Calculated properties

crystal	space group	system	measured	theory	calculated E$_{gap}$ [eV]
SnAu$_2$Sb	R3m	-	-	DFT-HSE06	0.0
Cd$_3$BeTe$_4$	Cm	-	-	DD-r²SCANH+SOC	1.9
SnZrTiHf	P4mm	-	-	DFT-HSE06	0.0
YLuV₂Se₈	I4̄	-	-	HSE12	1.2
LaTi2Ni	P4/mmm	-	-	DFT-PBEsol	0.0
bromosilane (SiH$_3$Br)	Cmc2$_1$	-	-	TASK	7.0
ZnAu	P2$_1$3	-	ZnAu (CsCl type, Pm-3m): band gap = 0 eV (a metal, no gap)	SG4	0.0
Mg2CuAlSe4	I-42m	-	-	PBEsol+D3	1.6
VNaTe$_3$	C222$_1$	-	-	DFT-r2SCAN	0.0
Sr$_2$CsSbO	P4/mmm	-	-	DFT-HSE06	0.4
Zn$_7$CdS$_4$Se$_4$	P3m1	-	-	TASK	2.3
VHf$_3$C$_4$	I4/mmm	-	-	DFT-r2SCAN	0.0
GaInB$_2$Sb$_4$	Amm2	-	-	DFT-HSE06	0.0
CsScSe2	R-3m	on the lattice of CsScS2	-	DFT-HSE06	1.9
LaVO4	I41/a	started as I41/a	LaVO4 (monoclinic monazite, P21/c): band gap = 3.5 eV (powder)	DFT (LDA)	3.2
ScYSe$_2$O$_6$F$_2$	Pm	-	-	DFT-HSE06	5.3
Ga$_3$CuNi$_2$	P-3m1	-	-	DFT-HSE06	0.0
Sc$_4$PAsBi$_2$	P2/m	1 GPa	-	DFT-HSE06	0.0
MoHf$_2$SiC$_4$	P3m1	-	-	r²SCAN-L	0.0
Ba2SrB2O6	R-3m	-	-	mBJ	6.0
NiPtCaSi$_2$	I-4m2	-	-	PBEsol+DMFT	0.0
Ca2NiPtGa	Imm2	at 6 GPa	-	DFT-PBEsol	0.0
ZrCdN$_2$	R-3m	-	-	N12-SX	2.8
In2GeS	I-42d	-	-	evGW0@r²SCAN	0.6
RuTaSi	Cmcm	-	RuTaSi (oI36, Ima2): band gap = 0 eV (a metal, no gap)	DFT-HSE06	0.0
KB$_2$NbO$_6$	R-3	-	-	DFT-HSE06	4.3
CsYS2	R-3m	-	-	DD-RSH-CAM	3.7
W$_2$V	P-3m1	-	-	LAK	0.0
Cr₂MoVN₄	P3m1	-	-	LAK	0.0
Cd$_4$Se$_3$Te	Pmmm	-	-	DFT-HSE06	0.0
Lu$_2$Pd$_2$PBiO$_2$	P4mm	lattice parameters set to La$_2$Pd$_2$PBiO$_2$ values	-	DFT-HSE06	0.0
cinnabar-type HgSe	P3221	-	HgSe (F-43m): band gap = 0.0 eV (zero-gap material)	DFT-HSE06	1.2